{"compound": "Co2CuGe3", "space_group": "P4/mmm", "method": "r2SCAN meta-GGA", "volume [Å³/atom]": 13}
{"compound": "MnCoIr2", "space_group": "P4/mmm", "method": "r2SCAN meta-GGA", "volume [Å³/atom]": 13}
{"compound": "Ta3Fe2Si", "space_group": "Cmcm", "method": "r2SCAN meta-GGA", "volume [Å³/atom]": 15}
{"compound": "Th2Sc", "space_group": "Immm", "method": "r2SCAN meta-GGA", "volume [Å³/atom]": 30}
{"compound": "Ca2PdAs", "space_group": "Amm2", "method": "r2SCAN meta-GGA", "volume [Å³/atom]": 24}
{"compound": "VMnIn2", "space_group": "P-1", "method": "r2SCAN meta-GGA", "volume [Å³/atom]": 20}
{"compound": "CrNb2S4", "space_group": "P-3m1", "method": "r2SCAN+rVV10", "volume [Å³/atom]": 17}
{"compound": "Mg3VO4", "space_group": "Pm-3m", "method": "r2SCAN+U", "volume [Å³/atom]": 10}
{"compound": "NbNi3P3", "space_group": "P63/mmc", "method": "r2SCAN+rVV10", "volume [Å³/atom]": 13}
{"compound": "FePtInO5", "space_group": "P1", "method": "r2SCAN+U", "volume [Å³/atom]": 11}
{"compound": "Nb2O3 (niobium(III) oxide)", "space_group": "C2/c", "method": "r2SCAN meta-GGA", "volume [Å³/atom]": 11}
{"compound": "Li2Fe2Os2O9", "space_group": "P-3c1", "method": "r2SCAN meta-GGA", "volume [Å³/atom]": 10}
{"compound": "NaZnBi6", "space_group": "R3m", "method": "r2SCAN meta-GGA", "volume [Å³/atom]": 33}
{"compound": "NaCu3Mg2Ru2O12", "space_group": "Pn-3", "method": "r2SCANh", "volume [Å³/atom]": 10}
{"compound": "Pt3Ge5", "space_group": "Pmn21", "method": "r2SCAN meta-GGA", "volume [Å³/atom]": 18}
{"compound": "V5B2As", "space_group": "I4/mcm", "method": "GGA-PBEsol", "volume [Å³/atom]": 11}
{"compound": "SrMoSiO6", "space_group": "P2", "method": "r2SCAN meta-GGA", "volume [Å³/atom]": 15}
{"compound": "Sc2ZrCoPd8", "space_group": "P4/mmm", "method": "r2SCAN meta-GGA", "volume [Å³/atom]": 16}
{"compound": "Mg3Au", "space_group": "Pm-3n", "lab value": "Mg3Au (P-3c1): volume = 19.96 Å³/atom (diffraction)", "method": "r2SCAN meta-GGA", "volume [Å³/atom]": 19}
{"compound": "Sc2NbO5", "space_group": "Pnnm", "system": "NSP calculation", "method": "r2SCAN meta-GGA", "volume [Å³/atom]": 13}
{"compound": "NiS", "space_group": "P63/mmc", "lab value": "NiS (R3m): volume = 13.96 Å³/atom (diffraction)", "method": "r2SCAN meta-GGA", "volume [Å³/atom]": 14}
{"compound": "Ca2Mn3F10", "space_group": "R-3m", "method": "r2SCAN+U", "volume [Å³/atom]": 12}
{"compound": "Co2NiAs", "space_group": "Cmcm", "method": "r2SCAN meta-GGA", "volume [Å³/atom]": 12}
{"compound": "TiWSn2", "space_group": "P4/n", "method": "r2SCAN meta-GGA", "volume [Å³/atom]": 22}